Computed values

At the PBE level, TmNi3IrB4 in Pmn21, no. 31 (remark: 4f levels left out) shows a theoretical band gap of 0.00 eV. At the r2SCAN+U+rVV10 level, Mg2NiReO6 in R3, no. 146 shows a density of 6.31 g/cm³. At the r²SCAN level, MnFe2Co2 in R-3m, no. 166 shows a largest atomic moment of 3.39 μB, a magnetisation of 2.48 T, a size of the spin polarisation at Fermi level of 8 % and a lead of parallel spins over the best other order of 182 meV per magnetic atom. At the r2SCAN+U level, K2MnSiO5 in P21, no. 4 shows a volume of 13.6 Å³/atom. At the r²SCAN level, EuPtZn2Ge in I4mm, no. 107 shows an energy of formation of -0.68 eV/atom. At the r2SCAN+U level, Sr2MnTeO6 in C2/m shows a density of 5.78 g/cm³ and an energy above competing phases of -37 meV/atom. According to r2SCAN+rVV10, iron monoxide in Pnma, no. 62 has a volume of 9.4 Å³/atom. Measurements on FeO (R-3m) find a volume of 10.04 Å³/atom (12 K, diffraction). At the r²SCAN level, PdOsCl7 in P42/mmc, no. 131 shows a volume of 27.4 Å³/atom. According to r²SCAN, LaEuHf3N5 in R3m, no. 160 has a volume of 13.5 Å³/atom. According to r2SCAN+U+rVV10, CaMn2O4 in Ama2, no. 40 has a net moment of 0.00 μB/atom. At the r²SCAN level, VNi4As2 in P42/mnm, no. 136 shows a volume of 12.7 Å³/atom. At the HSE06 level, TlRa2PaO6 in P63mc, no. 186 shows a theoretical least direct gap of 3.92 eV. At the r2SCAN linear response level, PdSnF6 in I4/m, no. 87 (transition: Néel) shows a Curie-Weiss temperature by linear response of -94 K, a magnon bandwidth by linear response of 22 meV and a magnon speed by linear response of 13.5 km/s. According to PBE, RbFe2O3(OH) in Ama2, no. 40 has a volume of 15.3 Å³/atom. At the r2SCAN+U level, Ba2CrAmO6 in Fm-3m shows a largest atomic moment of 3.85 μB, a magnetisation of 0.08 T and a lead of parallel spins over the best other order of -50 meV per magnetic atom. According to r2SCAN+rVV10, YCuS2 in P212121, no. 19 has a density of 4.55 g/cm³, an energy above competing phases of 65 meV/atom and a cohesive energy of 5.22 eV/atom. According to HSEsol, BaAl2Te4 in I422, no. 97 has a theoretical least direct gap of 2.45 eV, a density of 4.86 g/cm³ and an energy above competing phases of 10 meV/atom. According to PBE, K3Sb in P63/m has a net moment of 0.00 μB/atom. At the r2SCAN+D4 level, orpiment (arsenious sulfide) shows an energy of formation of -0.17 eV/atom. Experiment gives As2S3 (P21/c) a formation enthalpy of -91.61 kJ/mol (298 K, fluorine bomb calorimetry). At the r2SCAN+U level, BaLuFe4O7 in P1 (remark: the magnetic order is undecided) shows a net moment of 0.08 μB/atom. At the PBE level, rubidium copper trichloride in Pbcn, no. 60 shows a net moment of 0.00 μB/atom. According to r²SCAN, KLi2Be3P3 in P63/mmc has a net moment of 0.00 μB/atom. According to r²SCAN, BaCu2Se2 in I4/mmm, no. 139 (non-spin-polarized) has a density of 6.52 g/cm³ and a cohesive energy of 4.00 eV/atom. According to PBE, KNi2S2 in I4/mmm has a density of 3.96 g/cm³, an energy above competing phases of 52 meV/atom, a cohesive energy of 3.91 eV/atom and a states at Fermi level of 0.95 per eV per atom.